DFT results

compound	symmetry	case	functional	remark	εs	measured
Ba2ClP	R-3m	-	PBEsol	doubtful	16.9	-
Ba2CuFO2	R-3m	+2% equibiaxial strain in (0001)	PBEsol	-	13.6	-
TaNb5N10	Cm	-	r2SCAN	-	59.8	-
Br4CdCl2IrRb	C2	+1.2% equibiaxial strain in (100)	PBEsol	-	6.5	-
B3Ca4LaO10	Cm	P = 7.5 GPa	PBEsol	-	10.7	B3Ca4LaO10 (Cm) at ambient pressure: static permittivity 9.87 (along a, free permittivity ε11)
Sr2Ag2AsPO8	Amm2	-2% uniaxial strain along [010]	PBEsol	-	11.3	-
CaOSZn	P63mc	-	PBEsol	-	10.9	-
KLiNaSe4V	I-4	-	r2SCAN	doubtful	10.4	-
AlCaO6SrTa	F-43m	-	r2SCAN	doubtful: two programs disagree under PBEsol	59.6	-
As2MgO6	C2/m	lattice parameters set to MgV2O6 values	r2SCAN	-	10.4	-
Ca2F2S	P-3m1	[0001]–[1-100] shear strain: +1.5%	r2SCAN+D4	-	8.6	-
HKS	P21/m	+1.2% equibiaxial strain in (001)	r2SCAN	-	6.0	-
B7NP6	R3	-	PBEsol	-	9.6	-
In2O4Sr	Pnma	(001)-plane biaxial strain: +1.6%, cell clamped out of plane	r2SCAN	-	14.8	unstrained In2O4Sr (Pnma): static permittivity 12.3 (polycrystal, 96.5% dense, microwave dielectric measurement)
CsHgNaS2	I-4m2	-	PBEsol	doubtful	15.7	-
α-Cl2Zn	-	-	r2SCAN	-	5.0	-